DFT results

At the DFT-PBE level, the (111) surface of bcc Fe (space group Im-3m) (12.1 Å film) shows a density of states within about 0.2 eV of the Fermi level of 1.185 states/eV per atom, a spin polarisation near the Fermi level of 18.73 % and a largest spin moment on one atom of 2.760 μB. According to r2SCAN+SOC, Y_K in KCuH3 (space group I4/mcm) (1 of 8 replaced) has a substitution energy of -2.3 eV. At the r2SCAN+rVV10 level, TiMoTe4 (space group P-6m2) shows a density of states within about 0.4 eV of the Fermi level of 0.318 states/eV per atom. According to DFT-PBEsol, a (110) film of In (about 15 Å thick, with Sb for the outermost In) has a work function of 4.5 eV. At the DFT-PBE level, NbNiSi (space group P42/mmc) shows a formation energy of -0.1 eV/atom. According to DFT-PBEsol, NbWMo(010) surface (space group Fmm2) (6.8 Å slab) has a surface energy of 3.1 J/m2. At the DFT (LDA) level, a (010)-oriented slab of LiBC5 (~12 Å thick ({10-10} of the parent hexagonal lattice), outermost C replaced by Si) shows a work function of 4.0 eV. According to DFT-PBEsol, the (001) surface of monoclinic HfO2 (space group P21/c) (10.3 Å film) has an electron affinity of 3.5 eV. As measured, HfO2 (phase not stated) has an electron affinity of 2.5 eV. According to DFT-PBE, SrSnS3(010) surface (space group Pnma) (7.7 Å slab) has a calculated smallest direct gap of 1.112 eV. At the DFT-PBE level, As_Si (next to 2 Co, 2 Ni and 6 Si) in CoNi3Si8 (space group Cmmm) (12.5% As doping) shows a density of states within about 0.4 eV of the Fermi level of 0.289 states/eV per atom. At the vdW-DF level, neutral v_C in TaNbCN (space group R3m) (28-atom cell, μ_i = μ_i(pure element)) (remark: doubtful: it includes the strain energy of another functional's geometry) shows a formation energy of 0.6 eV. According to MACE-MPA-0 (machine-learned potential), the (0001) surface of alpha-Ga2O3 (space group R-3c) (6.7 Å film) has a surface energy of 0.9 J/m2. At the PBE+D3(BJ) level, a 2D sheet of 2H-vanadium(IV) sulfide (2 layers thick) shows a mean distance to the nearest neighbour of 2.349 Å, a height between the outermost atoms of 8.855 Å and a mean spacing of the layers of 5.861 Å. At the DFT (r2SCAN) level, tetragonal Ba-122(101) surface (space group I4/mmm) (3.8 Å slab) (remark: doubtful: it includes the strain energy of another functional's geometry) shows a surface energy of 1.2 J/m2. According to HSE06@PBE, cerussite (lead(II) carbonate) has a calculated smallest direct gap of 4.852 eV. As measured, it has a band gap of 4.4 eV. At the DFT-PBEsol level, TiMoN2(11-20) surface (space group P-6m2) (3.5 Å slab) shows a work function of 3.7 eV. According to hybrid DFT (HSE06), a 2D sheet of α-titanium(III) chloride (3 layers thick) has a largest spin moment on one atom of 0.814 μB. At the r2SCAN+rVV10 level, Co2Cu(001) surface (space group P2/m) (12.1 Å slab) (remark: doubtful: it includes the strain energy of another functional's geometry) shows a surface energy of 2.1 J/m2. According to SevenNet-l3i5 (machine-learned potential), a neutral Sb-on-Al antisite (site 2 of 3) in In2Al3AsSb4 (space group Cm) (30-atom cell, from the pure elements) has a formation energy of 1.4 eV. According to DFT (r2SCAN), BaPbSn2O6 (space group P4/mmm) has a lattice constant a of 4.110 Å, a lattice constant c of 8.211 Å, a density of 8.116 g/cm³, a mean distance to the nearest neighbour of 2.219 Å and a mean distance from Pb to its 12 nearest neighbours of 2.895 Å. At the DFT (LDA) level, ordered In0.5Al0.5P(11-20) surface (space group R3m) (8.0 Å slab) shows a surface energy of 0.9 J/m2. According to HSE06@PBE, rock-salt strontium sulphide(001) surface (space group Fm-3m) (14.9 Å slab) has a calculated smallest direct gap of 3.504 eV. As measured, bulk SrS (NaCl type, Fm-3m) has a smallest direct gap of 4.83 eV (single crystal, 2 K, direct gap at X point). According to DFT-PBEsol, the (11-20) surface of Al4N3P (space group P3m1) (4.9 Å film) has an ionization energy of 5.1 eV. According to DFT-PBE, ordered PdSe0.5Te0.5 (space group P-6m2) has a density of states within about 0.2 eV of the Fermi level of 0.557 states/eV per atom and a mean Fermi velocity of 4.942 10⁵ m/s. At the PET-OMat-S (machine-learned potential) level, I_Se in ordered CdSe0.5Te0.5 (space group P-4m2) (1 of 8 replaced) shows a substitution energy of 0.3 eV. At the DFT-PBEsol level, S_P (site 2 of 4) in Al6P4AsSb (space group Cm) (1 of 12 replaced) shows a lattice constant a of 14.67 Å, a lattice constant b of 3.993 Å, a lattice constant c of 9.409 Å, a mean distance from the doped site to its 4 nearest neighbours of 2.442 Å and a change in volume per atom of -0.196 %. According to DFT-PBEsol, Ga3Al3P4Sb2 (space group Pmm2) has a bulk modulus of 72 GPa. According to DFT-PBEsol, Ga3AsP2O12 (space group C2) has a bulk modulus of 36 GPa. At the DFT (LDA) level, the (110) surface of zinc-blende ZnS (space group F-43m) (7.7 Å film) shows an electron affinity of 4.1 eV. Experimentally, it has an electron affinity of 3.8 eV ((110) face, photoemission ionisation energy minus band gap). At the DFT-PBEsol level, SrTaNO2 (space group Pmc21) shows a calculated smallest direct gap of 1.182 eV. In the lab, SrTaNO2 (perovskite, I4/mcm) shows an optical gap of 2.2 eV (diffuse reflectance). According to rev-vdW-DF2, a 2D sheet of SnPS3 (space group R-3) (1 ML) has a mean distance to the nearest neighbour of 2.221 Å, a height between the outermost atoms of 3.367 Å and a lattice constant a of 6.579 Å. According to DFT (r2SCAN), neutral v_Ga in In3GaTe2Se2 (space group P3m1) (32-atom cell, μ_i = μ_i(pure element)) (remark: doubtful: it includes the strain energy of another functional's geometry) has a formation energy of 2.2 eV.